LaCrO3 [Pm-3m] by GGA-PBEsol (remark: not the ground state) => cell volume per atom 11.4 A^3/atom; vs observed: volume = 11.86 Å³/atom (diffraction)
gamma-GaSe [R3m], (0001) in-plane biaxial strain of +1.5% by MACE-MPA-0+D3(BJ) (machine-learned potential) => cell volume per atom 25.1 A^3/atom; vs observed: unstrained GaSe (P63/mmc): volume = 24.13 Å³/atom (diffraction)
EuGeN2 [Cmce] by PBE+U => cell volume per atom 15.4 A^3/atom
Mn2FeNi [P4/mmm], -0.75% biaxial strain in the (100) plane by GGA-PBEsol => cell volume per atom 11.2 A^3/atom
ErCoSn [Pnma] by GGA-PBE => cell volume per atom 20.0 A^3/atom; vs observed: volume = 19.81 Å³/atom (diffraction)
Sc2AsPO8 [I-4m2] by GGA-PBEsol => cell volume per atom 11.1 A^3/atom
GeBiSbSe4 [I-4m2] by GGA-PBEsol => cell volume per atom 26.0 A^3/atom
TlNaLi2Cl6 [Pmm2], under 4.5 GPa pressure by PET-OMat-S (machine-learned potential) => cell volume per atom 20.9 A^3/atom
Hf3NbS8 [P2/m], +1.5% [010] uniaxial strain by r2SCAN+D3(BJ) => cell volume per atom 21.6 A^3/atom
NbVO5 [Cm], (001) in-plane biaxial strain of -3.6% by r²SCAN => cell volume per atom 12.9 A^3/atom
BaSc2Si2O8 [P-3] by SevenNet-l3i5 (machine-learned potential) => cell volume per atom 17.1 A^3/atom
Mo by GGA-PBE => cell volume per atom 15.7 A^3/atom; vs observed: volume = 15.59 Å³/atom (diffraction)
PbGeSSe [Pm], +2.4% biaxial strain in the (001) plane by rev-vdW-DF2 => cell volume per atom 26.1 A^3/atom
Ta2Nb2MoRuN6 [P-6] by LDA => cell volume per atom 11.0 A^3/atom
ordered Ge1.5Si1.5N4 [R3], (0001) in-plane biaxial strain of +1% by MACE-MPA-0 (machine-learned potential) => cell volume per atom 10.9 A^3/atom
ordered Cd0.5Hg0.5S0.5Te0.5 [R3m], (0001) in-plane biaxial strain of +1.5% by Stillinger-Weber (force field) => cell volume per atom 29.6 A^3/atom
MoCo [R-3m], (0001) in-plane biaxial strain of +1.5% by EAM (force field) => cell volume per atom 14.3 A^3/atom
WMoSe4 [P-6m2], +0.75% biaxial strain in the (0001) plane by LDA => cell volume per atom 19.6 A^3/atom
ZnSiN2 [P-6m2] by PBE+D3(BJ) => cell volume per atom 11.5 A^3/atom
Ge2BiSb3Te8 [Cm], under 4 GPa pressure by r²SCAN => cell volume per atom 28.4 A^3/atom
ordered Al0.5Ga0.5N [P3m1] by GGA-PBE => cell volume per atom 11.4 A^3/atom
ordered Mg0.75Zn0.25O [Pm-3m] by CHGNet 0.3.0 (machine-learned potential) => cell volume per atom 9.8 A^3/atom
L10 NiFe [P4/mmm], (001) in-plane biaxial strain of +1% by GGA-PBEsol => cell volume per atom 10.9 A^3/atom; vs observed: unstrained NiFe (P4/mmm): volume = 11.49 Å³/atom (diffraction)
TiC [P3m1], under 4.5 GPa pressure by GFN1-xTB (tight binding) => cell volume per atom 10.5 A^3/atom; vs observed: TiC (Fm-3m) at ambient pressure: volume = 10.13 Å³/atom (diffraction)